DFT results

## Se1 Y2 Zn1 [Cmcm, orthorhombic]
r2SCAN meta-GGA results
crystallographic density Dx: 5.61 g cm⁻³
energy relative to the most stable decomposition products: -3 meV per atom
cohesive energy Ec: 4.29 eV per atom
density of states at the Fermi level: 0.64 per eV per atom

## Mo2Te3Se [P3m1]
HSE06 hybrid DFT results
calculated energy gap: 0.99 eV

## Ag8 Mo1 S8 Sb7 [P1, triclinic]
r2SCAN+rVV10 results
cell volume per atom: 24.0 A^3/atom

## Al1 Ge3 Pd4 [Cm, monoclinic]
r2SCAN meta-GGA results
calculated energy gap: 0.00 eV

## ZnBe15Se8S8 [Fmm2]
r2SCANh results
calculated Eg (with SOC): 3.41 eV
crystallographic density Dx: 3.53 g cm⁻³
energy relative to the most stable decomposition products: 28 meV per atom

## Cu1 Mg3 Sc4 [Im-3m, cubic], (100)-oriented surface
r2SCAN meta-GGA results
surface energy: 1.16 J m⁻²

## Ba(ClO3)2 [Fdd2]
HSE06 hybrid DFT results
smallest HSE06 direct gap between the first and second conduction bands near the band edge (up to 5 eV): 0.00 eV

## Cr2UO6 [P-31m]
r2SCAN+rVV10 results
crystallographic density Dx: 7.34 g cm⁻³
energy relative to the most stable decomposition products: -20 meV per atom
cohesive energy Ec: 6.26 eV per atom
expt.: Cr2UO6 (phase not stated): density 7.31 g/cm³ (calculated from X-ray cell, powder X-ray diffraction)

## ordered ZnSnSb1.5P0.5 [C2, monoclinic], compare: elements
DFT (PBEsol) results
PBEsol equilibrium volume: 28.56 A^3/atom
E_f (PBEsol): -0.038 eV per atom

## Ta1 Tc2 Zr1 [Fm-3m, cubic], (211)-oriented surface
r2SCAN meta-GGA results
electron work function: 3.81 eV

## As1 Cd1 K1 O4 [R-3, rhombohedral]
HSE06 hybrid DFT results
calculated min. direct gap: 4.22 eV

## Bi1 Rh1 Sr1 [Pnma, orthorhombic]
r2SCAN meta-GGA results
transport spin polarisation Pt (negative for minority spin): 0.00 %
smallest unscreened plasma frequency for any polarisation direction: 2.70 eV
largest principal plasma frequency: 3.63 eV
ρ × λ: 20.9 10⁻¹⁶ Ω m²
best-axis ρλ product: 16.6 10⁻¹⁶ Ω m²
resistivity scaling figure of merit ρ0 × λ (worst axis): 27.0 10⁻¹⁶ Ω m²

## Ga11 N1 O15 [P1, triclinic]
r2SCAN meta-GGA results
E_form: -1.94 eV per atom

## Ba1 Ge1 O9 Si3 [P-6c2, hexagonal]
r2SCAN+rVV10 results
cell volume per atom: 12.8 A^3/atom

## ordered BaZr0.25Ti0.75O3 [I4mm, tetragonal]
HSE06 hybrid DFT results
cell volume per atom: 13.2 A^3/atom

## Au1 Dy1 Ge1 [P6_3mc, hexagonal]
r2SCAN meta-GGA results
cell volume per atom: 20.7 A^3/atom
expt.: volume 20.46 Å³/atom (diffraction)